First-principles data

SrCs2F4 (space group I4/mmm, No. 139); DFT-HSE06; calculated energy gap 7.6 eV
Ga2LaGe2 (space group I4/mmm, No. 139); DFT-PBE; ΔE_f -0.4 eV/atom
ReNaO4 (space group I41/amd, No. 141); DFT-HSE06; calculated direct band gap 5.61 eV
Zn2Au5MnCs (space group P1, No. 1); DFT-r2SCAN; ΔE_f -0.2 eV/atom
TaKSe3 (space group Cmc21, No. 36); r2SCAN+rVV10; density 5.55 g/cm³; atomization energy per atom 4.57 eV/atom; electronic density of states at the Fermi level N(E_F) 0.10 per eV per atom
Fe2CuSrO5 (space group Cmcm, No. 63); r2SCAN+U; largest atomic magnetic moment 3.86 μ_B; magnetization 0.00 T; ferromagnetic stabilization energy relative to the lowest competing magnetic order -93 meV per magnetic atom
Ra2RbSbBr2 (space group P-3m1, No. 164); r2SCAN+rVV10; ΔE_f -1.8 eV/atom
N2H8S4 (space group I-42d, No. 122); r2SCAN+rVV10; mean atomic volume 13 Å³/atom
MoCrO3 (space group R-3, No. 148); DFT-HSE06; mean atomic volume 10 Å³/atom
TiSrN2 (space group P4/nmm, No. 129); derived from the RPA on formation and cohesion (on PBEsol's orbitals); formation energy per nitrogen atom in the random phase approximation -2.84 eV
In2BeI6 (space group P1, No. 1); DFT-PBEsol; density 4.65 g/cm³
BeScC (space group P63/mmc, No. 194); DFT-PBE; bulk modulus B 165 GPa
orthorhombic ZrCaO3; DFT-PBE; ΔE_f -3.3 eV/atom [observed: formation enthalpy = -1776 kJ/mol (powder, 298.15 K, hydrofluoric acid solution calorimetry)]
LiCu2PS4 (space group Pmn21); DFT-r2SCAN; density 3.40 g/cm³; formation energy ΔE_cp relative to the most competing phases -9 meV atom⁻¹; atomization energy per atom 3.69 eV/atom
MnRb2Br6 (space group Fm-3m, No. 225); r2SCAN+U; mean atomic volume 32 Å³/atom
K2W3Mo3Se6 (space group P-6); DFT-r2SCAN; average sound velocity v_m 1.64 km s⁻¹; longitudinal sound velocity along the fastest direction 5.97 km s⁻¹; slowest speed of sound in any crystal direction 1.18 km s⁻¹; polycrystalline acoustic impedance 21.1 MRayl; minimum lattice thermal conductivity at 300 K (Cahill model) 0.43 W m-1 K-1
Ta3C2 (space group C2/m, No. 12); DFT-PBE; net spin moment 0.0 μB/atom
cubic double perovskite LaNaCs2Br6; DFT-HSE06; calculated direct band gap 5.53 eV; density 3.77 g/cm³; formation energy ΔE_cp relative to the most competing phases 12 meV atom⁻¹ [observed: LaNaCs2Br6 (elpasolite): density = 3.93 g/cm³ (single crystal, Ce-doped)]
Sn2Pt13Ir2Hf3 (space group P4/mmm, No. 123); DFT-PBE; mean atomic volume 16 Å³/atom
forsterite (Mg2SiO4) (space group Pnma, No. 62); an optimally tuned hybrid (PBE-based); calculated energy difference ΔE_g between the smallest direct and fundamental band gaps using the optimally tuned (OT) hybrid 0.00 eV; tuned percentage of short-range HF exchange 36.8 %; Wannier spread Ω of the orbital used for tuning 0.84 Å²
BaRa2AsAt3 (space group Pmmm, No. 47); DFT-r2SCAN; mean atomic volume 52 Å³/atom
InBS3 (space group R-3c, No. 167); DFT-r2SCAN; net spin moment 0.0 μB/atom
K3LiPb2O6 (space group C2/m); r2SCAN+rVV10; net spin moment 0.0 μB/atom
Pt5EuH3 (space group P6mm, No. 183); DFT-r2SCAN; calculated energy gap 0.0 eV